According to r²SCAN+D3, rhombohedral graphite (C) (R-3m) has a density ρ of 2.26 g cm⁻³, a decomposition energy ΔE$_{d}$ (compound minus competing phases) of 0 meV per atom and a DOS(E$_{F}$) of 0.00 per eV per atom. When C (hexagonal, P63/mmc) is measured, the density is 2.25 g/cm³ (293 K).
According to r²SCAN, SnHg$_{3}$ZrTe (P4/nmm, #129) has an incompressibility of 34 GPa.
At the PBE with spin-orbit coupling, by independent particles and with the shift to HSE06's gap level, LuNaO$_{2}$ (I4$_{1}$/amd, #141) (gap: HSE06, wavelength: 589, thickness: 500) shows an ε$_{∞}$ (IPA+SOC) of 3.57.
According to r²SCAN+U, MoBeLiO$_{3}$ (P6$_{3}$mc, #186) has a formation energy of -2.25 eV/atom.
According to r²SCAN, monoclinic Bi1 Cs2 Nb1 O6 (C2/m) has a density ρ of 5.88 g cm⁻³ and a cohesion energy of 4.67 eV/atom.
At the r²SCAN level, CuLaSrO$_{4}$ (I4mm, #107) (no spin) shows a formation energy of -2.47 eV/atom.
According to r²SCAN, Ni$_{8}$Mg (I4/mmm, #139) has a density ρ of 8.25 g cm⁻³, a decomposition energy ΔE$_{d}$ (compound minus competing phases) of 59 meV per atom, a cohesion energy of 4.32 eV/atom and a DOS(E$_{F}$) of 1.03 per eV per atom.
At the r²SCAN level, NaCu2Mo2Cl9 (P-6) shows a largest local moment of 1.75 μ_B and a saturation magnetization of 0.00 T.
At the r²SCAN+D4 level, S$_{24}$AsI$_{3}$ (R3m, #160) shows a net magnetization of 0.00 μ_B/atom.
According to r²SCAN+rVV10, ordered Sr$_{0.5}$Ca$_{0.5}$CrO$_{2}$ (P4/mmm, #123) has a net magnetization of 0.00 μ_B/atom.
At the PBEsol level, LiSi (I4$_{1}$/a, #88) shows a density ρ of 1.90 g cm⁻³ and a DOS(E$_{F}$) of 0.05 per eV per atom. As measured, it has a density of 1.852 g/cm³.
At the r²SCAN level, maricite MnNaPO$_{4}$ shows a density ρ of 3.47 g cm⁻³, a decomposition energy ΔE$_{d}$ (compound minus competing phases) of -33 meV per atom and a cohesion energy of 5.11 eV/atom. Experimentally, it has a density of 3.47 g/cm³ (natrophilite, olivine type, calculated from X-ray cell).
At the PBE level, MnF4 (I4/mmm) shows a largest local moment of 2.28 μ_B, a saturation magnetization of 0.48 T, a Fermi-level spin polarization magnitude of 100 % and an energy gain of the FM state over the most stable alternative spin configuration of 14 meV per magnetic atom.
According to r²SCAN+D4, (PF3)(P2O2F4) (P1) has a net magnetization of 0.00 μ_B/atom.
According to r²SCAN, ZnP2O6 (I-42m) (no spin) has a V/N of 18.6 Å³/atom. When ZnP2O6 (C2/c) is measured, the volume is 11.31 Å³/atom (diffraction).
According to r²SCAN+U, MnCl$_{2}$ (I$\bar{4}$2d, #122) has a density ρ of 2.47 g cm⁻³. Measurements on MnCl2 (R-3m) find a density of 2970 kg/m³, or 2.97 g/cm³.
According to r²SCAN+rVV10, BaP$_{3}$ (C2/m, #12) has a V/N of 24.6 Å³/atom.
At the r²SCAN level, La$_{2}$PCl$_{3}$ (Pn$\bar{3}$m, #224) shows an electronic contribution to the dielectric constant from r2SCAN of 6.73.
At the r²SCAN+rVV10 level, Gd(NH2)3 (P6322) shows a net magnetization of 0.00 μ_B/atom.
According to PBE, WTi$_{2}$C$_{3}$ (P$\bar{3}$m1, #164) has a net magnetization of 0.00 μ_B/atom.
At the DD-r²SCANH with spin-orbit coupling level, Ag3PS4 (I-43m) shows a DD-r²SCANH direct–fundamental gap difference E$_{g}$,dir − E$_{g}$ of 0.38 eV.
At the HSE06 level, SrSiAsP (I2$_{1}$2$_{1}$2$_{1}$, #24) shows a calculated E$_{gap}$ of 1.63 eV.
According to r²SCAN+U, MnNi$_{3}$Cl$_{8}$ (P2/m, #10) has a calculated E$_{gap}$ of 2.66 eV.
According to r²SCAN, Cu$_{2}$YLiP$_{2}$ (P$\bar{3}$m1, #164) has a density ρ of 5.27 g cm⁻³, a decomposition energy ΔE$_{d}$ (compound minus competing phases) of -36 meV per atom, a cohesion energy of 4.28 eV/atom and a DOS(E$_{F}$) of 0.05 per eV per atom.
At the evGW0 from r²SCAN level, portlandite CaO$_{2}$H$_{2}$ shows a minimum vertical QP gap in eigenvalue-only self-consistent GW with fixed W (evGW0) of 8.05 eV.
At the G0W0 from r²SCAN level, InNaSe$_{2}$ (R$\bar{3}$m, #166) shows a minimum direct band gap E$_{g}$ (G0W0 on r2SCAN) of 2.46 eV and a difference between the direct and fundamental band gaps (G0W0 from r2SCAN) of 0.18 eV.
According to r²SCAN, KNO$_{2}$ (Cm, #8) has a V/N of 18.1 Å³/atom. In experiments on KNO2 (Cm), the volume is 18.41 Å³/atom (diffraction).
According to r²SCAN, cubic antiperovskite CuMn$_{3}$N has an incompressibility of 132 GPa.
According to r²SCAN+rVV10, PtRb$_{2}$Cl$_{6}$ (Fm$\bar{3}$m, #225) has a density ρ of 4.06 g cm⁻³, a decomposition energy ΔE$_{d}$ (compound minus competing phases) of -184 meV per atom and a cohesion energy of 3.29 eV/atom. As measured, PtRb2Cl6 (Fm-3m) has a density of 3.94 g/cm³ (290.65 K).
At the r²SCAN+rVV10 level, FeLaB (P4/nmm, #129) shows a V/N of 18.3 Å³/atom.
According to HSE06, AlMgNaF$_{6}$ (P$\bar{3}$1c, #163) has a calculated E$_{g}$^dir of 9.94 eV.
At the r²SCAN level, Co$_{8}$FeMn$_{3}$Si$_{4}$ (Pm$\bar{3}$m, #221) shows a V/N of 10.9 Å³/atom.